1. M'-yttrium tantalate: HSE06@PBE calculated maximum bandgap in the neighbourhood of the Fermi energy 5.972 eV, calculated ε(lowest unoccupied) − ε(highest occupied) 5.972 eV; vs lab value: optical gap 5.1 eV (at an unstated temperature, from absorption and luminescence, on a powder)
2. Ba2Mn2OSe2F2 (#139), (100) surface plane, 6.4 Å thick layer: DFT-PBEsol γ_surf 0.7 J/m2
3. C (Fd-3m), (111) surface, 16.5 Å film, hydrogen-capped: DFT-r2SCAN centre-to-centre vertical distance between the film's highest and lowest atoms other than hydrogen 14.88 angstrom, d_min (non-H atoms only) 1.534 angstrom
4. Si4CGe3 (#38): DFT-PBE unit-cell parameter a 3.755 angstrom, b-axis length 7.532 angstrom, length of lattice vector c 10.64 angstrom